Hf2V3Pt (space group R-3m, No. 166), +0.75% uniaxial strain along [0001] by OFR2 -> electronic density of states near the Fermi level (within about 0.2 eV) 0.794 states/eV per atom, energy difference ΔE with respect to the unstrained lattice 0.567 meV atom⁻¹, uniaxial tensile stress (negative in compression) 1.778 GPa
cubic perovskite SrFeO3 (space group Pm-3m, No. 221), +3% biaxial strain in the (110) plane by SOGGA -> electronic density of states near the Fermi level (within about 0.2 eV) 0.228 states/eV per atom, spin polarisation near the Fermi level -27.19 %, largest atomic spin magnetic moment 2.818 μB, energy difference ΔE with respect to the unstrained lattice 19.96 meV atom⁻¹, mean biaxial stress (tension positive) 9.595 GPa; vs observed: SrFeO3 (Pm-3m): ordered moment 2.96 μB (for Fe, at 2 K, by neutron diffraction, on a single crystal)
In2GaP2Sb (space group P3m1) by PBEsol+D3(BJ) -> electronic density of states near the Fermi level (within about 0.2 eV) 0.096 states/eV per atom
CoGa (space group P213) by HSE06 -> electronic density of states near the Fermi level (within about 0.2 eV) 0.378 states/eV per atom, spin polarisation near the Fermi level -37.99 %, largest atomic spin magnetic moment 1.688 μB
FePt (space group Amm2, No. 38) by PBEsol+SOC -> electronic density of states near the Fermi level (within about 0.2 eV) 0.868 states/eV per atom, largest atomic spin magnetic moment 2.920 μB, maximum absolute m_orb over all atomic sites 0.093 μB; vs observed: FePt (P4/mmm): ordered moment 2.8 μB (for Fe)
Cr2Mn (space group Cmcm, No. 63), +1.6% biaxial strain in the (010) plane by HSE06 -> electronic density of states near the Fermi level (within about 0.2 eV) 0.691 states/eV per atom, energy difference ΔE with respect to the unstrained lattice 9.252 meV atom⁻¹, mean biaxial stress (tension positive) 8.400 GPa
In3BN2P2 (space group P-4m2, No. 115), -0.75% biaxial strain in the (001) plane by PBEsol+D3 -> electronic density of states near the Fermi level (within about 0.2 eV) 0.124 states/eV per atom
CdIn5 (space group P4/mmm, No. 123) by LDA -> electronic density of states near the Fermi level (within about 0.2 eV) 0.438 states/eV per atom
Pb5Si3 (space group P-43m, No. 215) by SOGGA -> electronic density of states near the Fermi level (within about 0.2 eV) 0.166 states/eV per atom
Ba2LaS3 (space group P-3m1, No. 164) by r²SCAN+SOC -> electronic density of states near the Fermi level (within about 0.2 eV) 0.332 states/eV per atom
FeVF6 (space group Fm-3m, No. 225) by LDA (remark: not the ground state; doubtful: the cells may be in different spin or electronic states, so their differences needn't come from the stated change) -> electronic density of states near the Fermi level (within about 0.2 eV) 1.475 states/eV per atom, spin polarisation near the Fermi level 39.10 %
Hf2GaN (space group R3m, No. 160), at 10 GPa by optB88-vdW -> electronic density of states near the Fermi level (within about 0.2 eV) 0.345 states/eV per atom, mean magnitude of the group velocity on the Fermi surface 5.053 10⁵ m/s
CaCdSn (space group P63mc, No. 186), on the lattice of SrCdSn by PBEsol -> electronic density of states near the Fermi level (within about 0.2 eV) 0.134 states/eV per atom
Lu4N3 (space group I4/mmm, No. 139), on the lattice of Y4N3 by r²SCAN+SOC -> electronic density of states near the Fermi level (within about 0.2 eV) 0.344 states/eV per atom
PtLiZn (space group I4mm, No. 107), on the lattice of PtAuZn by PBEsol -> electronic density of states near the Fermi level (within about 0.2 eV) 0.266 states/eV per atom, mean magnitude of the group velocity on the Fermi surface 8.481 10⁵ m/s, Drude plasma energy ħω_p averaged over directions 5.965 eV, in-plane Drude plasma frequency 6.305 eV, intraband plasma frequency ω_p (E ∥ c) 5.216 eV, product of resistivity and electron mean free path, averaged over directions 12.42 10⁻¹⁶ Ω m²
Ag2SnH6 (space group P-3m1) by r²SCAN+SOC -> electronic density of states near the Fermi level (within about 0.2 eV) 0.104 states/eV per atom
TaPt (space group Cmcm), +3% biaxial strain in the (010) plane, other dimensions held by PBEsol -> electronic density of states near the Fermi level (within about 0.2 eV) 0.914 states/eV per atom, mean magnitude of the group velocity on the Fermi surface 3.250 10⁵ m/s, energy difference ΔE with respect to the unstrained lattice 47.62 meV atom⁻¹, mean biaxial stress (tension positive) 14.41 GPa
Co4CuAgAl2 (space group Cmmm) by HISS -> electronic density of states near the Fermi level (within about 0.2 eV) 0.207 states/eV per atom, spin polarisation near the Fermi level 23.99 %, largest atomic spin magnetic moment 1.907 μB
MnAl (space group P4/mmm, No. 123), at 5 GPa by rVV10 -> electronic density of states near the Fermi level (within about 0.2 eV) 0.983 states/eV per atom, mean magnitude of the group velocity on the Fermi surface 2.804 10⁵ m/s, spin polarisation near the Fermi level -81.65 %, largest atomic spin magnetic moment 1.781 μB; vs observed: MnAl (τ, P4/mmm) at ambient pressure: ordered moment 1.94 μB (for Mn)
Hf2ZrCN2 (space group P3m1, No. 156) by PBEsol -> electronic density of states near the Fermi level (within about 0.2 eV) 0.272 states/eV per atom, polycrystalline shear modulus in the Voigt-Reuss-Hill approximation 181.3 GPa, Young's modulus (Voigt–Reuss–Hill average) 442.1 GPa, elastic tensor component C11 497.5 GPa, elastic tensor component C12 134.4 GPa, elastic tensor component C13 159.8 GPa
Zn4CuGaAs (space group P4/mmm) by r2SCAN -> electronic density of states near the Fermi level (within about 0.2 eV) 0.331 states/eV per atom
NiAs-type ScTe (space group P63/mmc, No. 194), -2% uniaxial strain along [1-100] by LAK -> electronic density of states near the Fermi level (within about 0.2 eV) 0.744 states/eV per atom, mean magnitude of the group velocity on the Fermi surface 3.228 10⁵ m/s
HfIrCu (space group Cmcm, No. 63), -2.25% biaxial strain in the (010) plane, other dimensions held by HSE06 -> electronic density of states near the Fermi level (within about 0.2 eV) 0.441 states/eV per atom, energy difference ΔE with respect to the unstrained lattice 23.55 meV atom⁻¹, mean biaxial stress (tension positive) -11.06 GPa
InAl2PBi2 (space group P3m1, No. 156), on the lattice of InAl2PSb2 by r²SCAN+D4 -> electronic density of states near the Fermi level (within about 0.2 eV) 0.084 states/eV per atom